Computed values

According to PBE+U, MgFeO(AsO4) [C2/c] has a site magnetic moment (max.) of 3.87 μB, a net magnetization of 0.00 T and an energy of the lowest non-ferromagnetic order relative to the ferromagnetic state of -104 meV per magnetic atom. According to HSE06 hybrid DFT, Ag2PdBr6 [P-31c] has a theoretical smallest direct gap of 0.93 eV. At the GGA-PBE level, AgSnF8 [Cm] shows a formation enthalpy of -1.6 eV/atom. At the HSE06 hybrid DFT level, Cs3AuSn4 [Imm2] shows a theoretical band-gap energy of 1.0 eV. At the r2SCAN meta-GGA level, CdIn2O4 [P4122] shows a cell volume per atom of 14 Å³ per atom. In the lab, CdIn2O4 (Fd-3m) shows a volume of 13.75 Å³/atom (diffraction). At the GGA-PBE level, LiIrIn2 [Fm-3m] shows a cell volume per atom of 17 Å³ per atom. Experimentally, it has a volume of 16.88 Å³/atom (diffraction). At the r2SCAN meta-GGA level, KSb2 [C2/m] shows a cell volume per atom of 36 Å³ per atom. At the GGA-PBE level, La2Au7Sb3 [R32] shows a magnetization M of 0.0 μ_B/atom. At the HSE06 hybrid DFT level, NaNbSe2 [P63/mmc] shows a theoretical smallest direct gap of 1.47 eV. At the r2SCAN meta-GGA level, RhZnPb [Pnma] shows a density of 11.64 g/cc, a cohesive energy of 3.43 eV/atom and a total density of states (TDOS) at EF of 0.33 per eV per atom. At the PBEsol+DMFT at 600 K level, MnAs2O4 [P42/mbc] shows a proportion of states on the magnetic ions at that gap's poorer edge of 1 %. According to r2SCAN+D4, H2Cl2O5 [P1] has a density of 2.05 g/cc. At the r2SCAN meta-GGA level, BaPtGe2As [I4mm] shows a density of 8.39 g/cc, an E_compound − E_competing phases of 10 meV atom⁻¹, a cohesive energy of 4.41 eV/atom and a total density of states (TDOS) at EF of 0.22 per eV per atom. At the r2SCAN meta-GGA level, RbSrTiRuO6 [F-43m] shows a density of 5.73 g/cc, an E_compound − E_competing phases of 54 meV atom⁻¹ and a cohesive energy of 5.43 eV/atom. At the PBEsol+DMFT at 1200 K with U = 9 eV level, Li3CrO4 [Pmn21] (u: 9.0, double counting: following, kelvin: 1200) shows a percentage of magnetic-ion-derived states at the poorer edge of the DMFT gap Eg, reported as 0 if Eg is zero or set by a wide band of 0.0 %. At the r2SCAN meta-GGA level, CsScH2As2O8 [P21/c] shows an electronic contribution to the dielectric constant from r2SCAN of 2.94. According to HSE06 hybrid DFT, Li2AgLuCl6 [C2/m] has a theoretical band-gap energy of 5.0 eV. According to HSE06 hybrid DFT, Li3AlSiO5 [Pna21] has a theoretical smallest direct gap of 6.44 eV. According to an optimally tuned hybrid with spin-orbit coupling, CuBeInS3 [Cc] has a theoretical band-gap energy of 2.5 eV. At the r2SCAN meta-GGA level, Na2Bi2Al3F17 [C2/m] shows a magnetization M of 0.0 μ_B/atom. According to HSE06 hybrid DFT, SrIn2S4 [R-3m] has a magnetization M of 0.0 μ_B/atom. At the GGA-PBE level, GaHfTe [P4/nmm] shows a magnetization M of 0.0 μ_B/atom. According to r2SCAN meta-GGA, Ca3La2GeSb3 [P63/mcm] has a cell volume per atom of 32 Å³ per atom. At the r2SCAN+rVV10 level, demicheleite-(I) (BiSI) [Pnma] shows a density of 6.05 g/cc, an E_compound − E_competing phases of 22 meV atom⁻¹ and a cohesive energy of 2.84 eV/atom. Experimentally, it has a density of 6.6 g/cm³ (paraelectric phase I).